| formula | space group | case | functional | remark | result | experiment |
|---|---|---|---|---|---|---|
| zircon-type YVO4 | - | - | WC | - | E_f -3.19 eV/atom | - |
| rock-salt EuO (110) | - | 5.3 Å film | r²SCAN | - | calculated band gap 0.00 eV | bulk EuO (Fm-3m): band gap 1.12 eV |
| Cd5SeTe4 | Cm | neutral Te interstitial, 30-atom cell, from the pure elements | DFT-LDA | doubtful: it includes the strain energy of another functional's geometry | energy of formation 1.11 eV | - |
| rhombohedral Li5Bi | R32 | - | GGA-PBE | - | N(E) within ~0.2 eV of EF 0.397 states/eV per atom; elastic stiffness coefficient c11 16.85 GPa; elastic stiffness coefficient c12 34.42 GPa; elastic stiffness coefficient c13 9.43 GPa; elastic stiffness coefficient c33 44.03 GPa; elastic stiffness coefficient c44 10.62 GPa | - |
| L12 Fe3Ni (111) | - | 4.1 Å film | GGA-PBEsol | - | N(E) within ~0.2 eV of EF 1.182 states/eV per atom; spin polarization around the Fermi energy -74.04 %; max. atomic spin moment ms 2.764 μ_B | - |
| orthorhombic HfZr3NbN5 | Imm2 | - | revTPSS | - | N(E) within ~0.4 eV of EF 0.363 states/eV per atom | - |
| orthorhombic SrGa2Al2 (010) | Imm2 | 6.7 Å film | GGA-PBE | - | N(E) within ~0.2 eV of EF 0.517 states/eV per atom | - |
| scheelite HfGeO4 (001) | - | 10.6 Å film | GGA-PBE | - | ionization potential (IP) 7.51 eV | - |